Calculated properties

## CaCoFe2O6 (space group C2)
r2SCAN results
crystal density: 4.24 g cm⁻³
decomposition energy ΔEd (compound minus competing phases): 75 meV atom⁻¹
cohesive energy: 5.14 eV atom⁻¹

## Mg3Au (space group P-3c1)
r2SCAN results
ΔHf: -0.4 eV atom⁻¹

## Fe3Ir4Be (space group P-3m1)
r2SCAN results
crystal density: 15.35 g cm⁻³
decomposition energy ΔEd (compound minus competing phases): 27 meV atom⁻¹
cohesive energy: 6.05 eV atom⁻¹
DOS at the Fermi level: 0.28 per eV per atom

## Cl2·H2O (space group P2/c)
r2SCAN+D4 results
magnetic moment: 0.0 μ_B/atom

## BiB3O6 (space group R3)
r2SCAN results
crystal density: 6.55 g cm⁻³
decomposition energy ΔEd (compound minus competing phases): 81 meV atom⁻¹
cohesive energy: 6.02 eV atom⁻¹
observed: BiB3O6 (α, C2): density = 5.033 g/cm³ (single crystal)

## Li5NiSb2 (space group P-6m2)
r2SCAN results
crystal density: 3.87 g cm⁻³
decomposition energy ΔEd (compound minus competing phases): 93 meV atom⁻¹
cohesive energy: 2.75 eV atom⁻¹
DOS at the Fermi level: 0.35 per eV per atom

## Hf9Os3AlSi (space group P6_3/mmc)
r2SCAN results
mean atomic volume: 19 Å³/atom

## AgCuS (space group Cmcm)
r2SCANh results
magnetic moment: 0.0 μ_B/atom

## WCr6Pt (space group Pm-3)
r2SCAN results
mean atomic volume: 14 Å³/atom

## Li2CdSiO4 (space group P-42m)
r2SCAN results
mean atomic volume: 11 Å³/atom
observed: Li2CdSiO4 (Pnma): volume = 11.11 Å³/atom (diffraction)

## Cs2ThO3 (space group Cmc2_1)
r2SCAN+rVV10 results
ΔHf: -2.7 eV atom⁻¹

## La4O4Se3 (space group Amm2)
r2SCANh results
ΔHf: -3.2 eV atom⁻¹

## FePdF5 (space group P-1)
r2SCAN+U results
magnetic moment: 0.4 μ_B/atom

## KPd5As3 (space group Cmcm)
r2SCAN results
magnetic moment: 0.0 μ_B/atom

## RbNaTe (space group P6_3/mmc)
HSE06 results
calculated bandgap: 2.5 eV

## ZnIn2P2 (space group Cm)
r2SCAN+rVV10 results
modulus of rigidity (G): 11 GPa
E: 29 GPa